First-principles data

r2SCANh run on zinc orthosilicate phase III finished: average volume per atom = 12 Å^3/atom [expt.: Zn2SiO4 (R-3): volume = 12.52 Å³/atom (diffraction)]
r2SCAN+rVV10 run on Sc2In2N in R-3m finished: B0 = 94 GPa